Computed values

AgGaTe$_2$ (I-42d, no. 122) / DFT (r2SCAN) / ΔE$_f$ -0.34 eV per atom; vs measured: formation enthalpy = -140.2 kJ/mol
CaNb$_2$O$_4$ (Pbcm, no. 57) / Slack's formula on r2SCAN's elastic constants / κ$_{lat}$ at 300 K from Slack's equation 7.1 W m⁻¹ K⁻¹
BaAg2SiS4 (I-42m) / DFT (r2SCAN) / magnetic moment per atom 0.00 μ_B/atom
Ca$_3$Nb$_2$O$_8$ (Cmce, no. 64) / hybrid DFT (HSE06) / average volume per atom 15.2 Å³/atom
CaCu$_4$As$_3$ (P4/mmm, no. 123) / DFT (r2SCAN) / calculated bandgap 0.00 eV
CuGaTe2 (P-4m2), (113) surface / DFT (r2SCAN) / specific surface energy 0.42 J/m^2
MgCoNi (Imma, no. 74) / DFT (r2SCAN) / average volume per atom 13.2 Å³/atom
Fe$_{10}$GaB$_3$ (Fm-3m, no. 225) / DFT (r2SCAN) / magnetic moment per atom 1.68 μ_B/atom
Nd$_2$PbO (I-42d, no. 122), temperature: 300, grain: 20 / DFT (r2SCAN) / four-phonon contribution to the total scattering rate of heat-carrying phonons at 300 K (BTE, r2SCAN) 11.0 % / MFP below which phonons contribute 50% of κ$_{lat}$ at 300 K (r²SCAN, BTE) 3.6 nm
MgBeSn$_2$P$_4$ (I-4, no. 82), (116) surface / r2SCAN+rVV10 (remark: may be polar) / specific surface energy 1.05 J/m^2
ZrSnS$_3$ (Pnma, no. 62) / DD-r2SCANH with spin-orbit coupling / calculated bandgap 1.42 eV; vs measured: band gap = 1.16 eV (powder, optical measurement)
ZnCo$_3$Fe$_8$O$_{16}$ (P-4m2, no. 115) / r2SCAN+U / average volume per atom 10.8 Å³/atom
Mg$_2$ZnP$_2$ (P3m1, no. 156) / hybrid DFT (HSE06) / calculated bandgap 1.65 eV
PbSb2O6-type SrSb$_2$O$_6$ (P-31m, no. 162), (0001) surface / DFT (r2SCAN) / specific surface energy 0.92 J/m^2
Sc3GeSe2 (Immm) / r2SCAN, harmonic / RMS displacement of Ge along one axis at 298 K (r2SCAN) 0.0752 Å
YMoO3 (Pnma) / r2SCANh / average volume per atom 12.1 Å³/atom